Calculated properties

Q: What does r²SCAN+rVV10 give for Na4ClF5 (space group R-3m)?
A: The net magnetic moment μ is 0.00 Bohr magnetons per atom.

Task: estimate the HSE result for Ni$_7$O$_8$ (space group Fm$\bar{3}$m).
Answer: net magnetic moment μ 0.00 Bohr magnetons per atom

Q: What does r²SCAN give for Cs3Pt2Au2Ga (space group Pmmn)?
A: The crystal density is 8.03 g/cm^3, the cohesive energy is 3.09 eV per atom and the DOS at the Fermi level is 0.373 per eV per atom.

Task: estimate the HSE result for AgGaP$_2$S$_6$ (space group P$\bar{3}$1c).
Answer: calculated E$_{gap}$ 1.98 eV

Task: estimate the r²SCAN result for NdCoGe (space group P4/nmm).
Answer: cell volume per atom 20.1 Å³/atom
In the lab, NdCoGe (P4/nmm) shows a volume of 19.38 Å³/atom (diffraction).

Task: estimate the GGA-PBE result for FeCo$_3$Rh$_4$ (space group Im$\bar{3}$m).
Answer: net magnetic moment μ 1.70 Bohr magnetons per atom

Q: What does r²SCAN+rVV10 give for K$_4$CdAs$_2$ (space group R$\bar{3}$m)?
A: The crystal density is 2.64 g/cm^3 and the cohesive energy is 2.12 eV per atom.

Q: What does r²SCAN give for Nd$_2$Ru$_4$Si$_3$P (space group P4mm) (remark: 4f moments left out)?
A: The net magnetic moment μ is 0.00 Bohr magnetons per atom.

Q: What does HSE give for Lu2O2S (space group P-3m1)?
A: The calculated E$_{gap}$ is 4.18 eV.
When it is measured, the optical gap is 4.48 eV (at an unstated temperature, by diffuse reflectance, on a powder).

Q: What does r²SCAN+U give for NiMn$_2$F$_6$ (space group P$\bar{1}$)?
A: The cell volume per atom is 12.4 Å³/atom.

Q: What does r²SCANh give for LiAgFeF$_6$ (space group P4$_2$nm)?
A: The net magnetic moment μ is 0.44 Bohr magnetons per atom.

Q: What does r²SCANh give for NaSrAlH$_6$ (space group F$\bar{4}$3m)?
A: The formation energy is -0.39 eV per atom.

Task: estimate the r²SCAN+U result for β-B2O3 (space group Cmc21).
Answer: formation energy -2.62 eV per atom
As measured, B2O3 (phase not stated) has a formation enthalpy of -2.6365 eV/atom (single crystal, 298.15 K, fluorine combustion calorimetry).

Q: What does r²SCAN give for EuGa2 (space group Imma)?
A: The formation energy is -0.63 eV per atom.

Task: estimate the GGA-PBE result for NaBeAs (space group P6$_3$/mmc).
Answer: formation energy -0.40 eV per atom

Task: estimate the LDA against the same mixture result for LiRhSiO4 (space group Imma) (compare: mixture).
Answer: E(compound) − E(competing-phase mixture) in DFT-LDA -3 meV/atom

Task: estimate the r²SCAN+U+rVV10 result for inverse trirutile Cr$_2$WO$_6$.
Answer: calculated E$_{gap}$ 1.75 eV

Q: What does r²SCAN give for SrRu$_2$As$_2$ (space group I4/mmm)?
A: The crystal density is 7.34 g/cm^3, the energy above the lowest-energy combination of other phases is -117 meV/atom, the cohesive energy is 4.79 eV per atom and the DOS at the Fermi level is 0.33 per eV per atom.

Q: What does r²SCAN+U+rVV10 give for manganese chromium bromide (MnCrBr4) (space group P21212)?
A: The formation energy is -1.07 eV per atom.

Q: What does GGA-PBE give for SrBe3O4 (space group P-62c) (no spin)?
A: The cell volume per atom is 10.4 Å³/atom.
Experimentally, SrBe3O4 (P-62c) has a volume of 10.21 Å³/atom (diffraction).

Q: What does r²SCAN+U give for Cr$_2$O$_3$ (space group R32)?
A: The largest local moment is 2.44 μ_B, the spontaneous magnetization is 0.00 T and the energy advantage of parallel spin alignment over the best alternative arrangement is -125 meV per magnetic atom.
When Cr2O3 (R-3c) is measured, the ordered moment is 2.8 μB (for Cr, 4.2 K).

Q: What does DD-r²SCANH with spin-orbit coupling give for TlSrPbTaO$_6$ (space group P2$_1$)?
A: The calculated E$_{gap}$ is 3.72 eV.

Task: estimate the r²SCAN result for Fe$_3$Zn (space group P4/mmm).
Answer: cell volume per atom 12.1 Å³/atom

Q: What does r²SCAN give for Na$_2$GeWO$_6$ (space group R$\bar{3}$)?
A: The net magnetic moment μ is 0.00 Bohr magnetons per atom.

Task: estimate the r²SCAN result for La$_2$CdO$_2$Se$_2$ (space group P4$_2$/nmc).
Answer: crystal density 6.18 g/cm^3, energy above the lowest-energy combination of other phases -13 meV/atom and cohesive energy 5.47 eV per atom
As measured, it has a density of 6.239 g/cm³ (tetragonal, calculated from X-ray cell).

Q: What does r²SCAN give for CuIrO4 (space group Cmmm)?
A: The cell volume per atom is 10.2 Å³/atom.

Task: estimate the r²SCAN+rVV10 result for LiZr2RuS6 (space group R-3).
Answer: formation energy -1.38 eV per atom

Task: estimate the r²SCAN result for Li$_2$SiO$_3$ (space group C2/c).
Answer: calculated E$_g$ (direct) 6.56 eV

Task: estimate the r²SCAN result for RbBiHf2O6 (space group Pmc21).
Answer: crystal density 8.59 g/cm^3, energy above the lowest-energy combination of other phases -3 meV/atom and cohesive energy 6.15 eV per atom

Task: estimate the vdW-DF3-opt2 result for NbOBr$_2$ (space group C2).
Answer: energy of exfoliation 15.3 meV/Å²

Q: What does r²SCAN give for LiCoRhSb (space group P4/nmm)?
A: The largest local moment is 0.95 μ_B, the spontaneous magnetization is 0.14 T, the magnitude of the spin polarisation P at the Fermi energy is 15 % and the energy advantage of parallel spin alignment over the best alternative arrangement is 5 meV per magnetic atom.

Q: What does GGA-PBE give for ScGaO$_3$ (space group R$\bar{3}$)?
A: The cell volume per atom is 11.0 Å³/atom.